Q: What does MACE-MPA-0 (machine-learned potential) give for K2O (space group Pnma)?
A: The bulk modulus B0 is 25 GPa.

Task: estimate the DFT-PBEsol result for CdAl2SeTe3 (space group P1) (+3% uniaxial strain along [010]).
Answer: V/N 30.4 Å³ per atom

Q: What does DFT-r2SCAN give for Be₂Sn₂P₃Sb (space group C2, No. 5)?
A: The formation energy is -0.19 eV atom⁻¹.

Q: What does BEEF-vdW give for Cd₂SnHgS₂Te₂ (space group Cm, No. 8)?
A: The formation energy is -0.30 eV atom⁻¹.

Task: estimate the DFT-HSE06 result for Ru₂AlGa (space group P4/mmm, No. 123).
Answer: bulk modulus B0 229 GPa

Q: What does DFT-HSE06 give for EuCuGe₃ (space group I4mm, No. 107)?
A: The V/N is 19.8 Å³ per atom.

Q: What does DFT-HSE06 give for RbMg₄Sb₃ (space group P4/mmm, No. 123) (pressurized to 8 GPa) (remark: without LO-TO splitting)?
A: The ω_max(Γ) is 317 cm-1.

Q: What does DFT-HSE06 give for C40 titanium disilicide (space group P6₂22, No. 180)?
A: The DOS near EF (about ±0.2 eV) is 0.316 states/eV per atom.

Task: estimate the DFT-r2SCAN result for Cs2K2Cd2Te3Se (space group C2).
Answer: formation energy -0.91 eV atom⁻¹

Q: What does PET-OMat-S (machine-learned potential) give for InAu2Sb (space group R-3m) (remark: doubtful: it relaxed to a cell whose proportions differ from the given one's by over 8%)?
A: The second-order elastic constant C11 is 75.61 GPa, the second-order elastic constant C12 is 53.01 GPa, the second-order elastic constant C13 is 57.48 GPa, the second-order elastic constant C33 is 65.00 GPa and the second-order elastic constant C44 is 21.42 GPa.

Q: What does PET-OMAD-S (machine-learned potential) give for ScZrRhCu (space group F4̄3m, No. 216) (+2.25% (001) biaxial strain, out-of-plane dimension fixed)?
A: The minimum optical phonon frequency ω_min at the Γ point (imaginary modes negative) is 53.79 cm-1.

Task: estimate the BLYP result for Ba₂SrPbPt₂O₆ (space group Cm, No. 8) (remark: doubtful: it includes the strain energy of another functional's geometry).
Answer: formation energy referenced to the C2/m phases of BaSrPtO₃ and BaPbPtO₃ -1.759 meV atom⁻¹

Q: What does DFT-PBEsol give for Si₅C₄Ge (space group I4̄m2, No. 119)?
A: The DOS near EF (about ±0.2 eV) is 0.126 states/eV per atom.

Q: What does DFT (LDA) give for yttrium orthovanadate (space group P4/nbm, No. 125)?
A: The formation energy is -3.40 eV atom⁻¹.

Q: What does GLLB-SC give for InAl2P3 (space group Imm2)?
A: The direction-averaged hole mass mh (harmonic mean) is 0.381 m_0.

Task: estimate the DFT-r2SCAN result for Ga₃BP₄ (space group Cm, No. 8).
Answer: V/N 17.9 Å³ per atom

Task: estimate the WC result for ZnSi (space group R3̄m, No. 166) (remark: doubtful).
Answer: mean magnitude of the group velocity on the Fermi surface 11.33 10⁵ m/s

Task: estimate the SCAN result for Ag₂Al₂Se₃Te (space group C2, No. 5).
Answer: theoretical min. direct gap 1.575 eV

Q: What does rigid-ion Morse (force field) give for Sr₂MnO₃ (space group Immm, No. 71) (remark: doubtful: it relaxed to a cell whose proportions differ from the given one's by over 8%)?
A: The V/N is 15.6 Å³ per atom.

Task: estimate the DFT-r2SCAN result for B1 aluminum nitride (-0.5% (111) biaxial strain).
Answer: a 4.021 Å, crystal density 4.186 g/cc, mean nearest-neighbor separation 2.011 Å, minimum first-shell distance around Al 2.011 Å, longest Al–X distance (X = first-shell neighbor) 2.011 Å and strain perpendicular to the (111) plane 0.073 %
In the lab, unstrained AlN (rocksalt, Fm-3m) shows a = 4.04 Å. In the lab, unstrained AlN (wurtzite, P63mc) shows a density of 3.26 g/cm³ (300 K).

Q: What does PET-OMAD-S (machine-learned potential) give for Rb₂YScSe₄ (space group P2/m, No. 10) (under uniaxial strain of +2.4% in the [001] direction, other dimensions fixed)?
A: The E_strain is 3.537 meV atom⁻¹ and the uniaxial stress (tension positive) is 1.640 GPa.

Q: What does HSE12 give for RuCu (space group Pmma)?
A: The minimum optical phonon frequency ω_min at the Γ point (imaginary modes negative) is 100.9 cm-1.

Q: What does MACE-MPA-0 (machine-learned potential) give for Ag₂InGaO₄ (space group P3̄m1, No. 164) (remark: without LO-TO splitting)?
A: The ω_max(Γ) is 591 cm-1.

Task: estimate the r²SCAN+D3(BJ) result for WSTe (space group R3m) (-0.5% biaxial strain in the (0001) plane).
Answer: theoretical band gap 0.76 eV

Q: What does DFT (LDA) give for strontium metasilicate (space group Pm3̄m, No. 221) (-1.6% [110] uniaxial strain)?
A: The theoretical min. direct gap is 3.852 eV.

Task: estimate the GFN1-xTB (tight binding) result for Ge₈SiC (space group Imm2, No. 44) (-2.4% (001) biaxial strain).
Answer: DOS near EF (about ±0.2 eV) 0.082 states/eV per atom, E_strain 10.56 meV atom⁻¹ and mean in-plane stress σ∥ (positive = tensile) -3.271 GPa

Q: What does HISS give for Co₂HfSi₂ (space group I4/mmm, No. 139) (+2% (110) biaxial strain, out-of-plane dimension fixed)?
A: The minimum optical phonon frequency ω_min at the Γ point (imaginary modes negative) is 126.5 cm-1.

Task: estimate the DFT-r2SCAN result for CsRb₃AuBr₃ (space group Amm2, No. 38) (remark: doubtful).
Answer: direction-averaged hole mass mh (harmonic mean) 6.511 m_0

Q: What does DFT-PBEsol give for fluorite thoria (-0.75% [111] uniaxial strain) (remark: without LO-TO splitting)?
A: The ω_max(Γ) is 454 cm-1.
Measurements on unstrained ThO2 (Fm-3m) find a highest zone-centre phonon of 465.7 cm⁻¹ (Raman).

Task: estimate the DFT (LDA) result for Mg₂Cd₃S₅ (space group Imm2, No. 44) (+1% (100) biaxial strain).
Answer: E_strain 1.344 meV atom⁻¹ and mean in-plane stress σ∥ (positive = tensile) 0.917 GPa

Task: estimate the DFT-PBEsol result for half-Heusler NbIrSn (-0.8% (001) biaxial strain).
Answer: V/N 19.4 Å³ per atom

Task: estimate the DFT-HSE06 result for In2CoNiSb2 (space group R3m) (+0.5% biaxial strain in the (10-10) plane).
Answer: DOS near EF (about ±0.2 eV) 0.227 states/eV per atom, E_strain 0.466 meV atom⁻¹ and mean in-plane stress σ∥ (positive = tensile) 0.701 GPa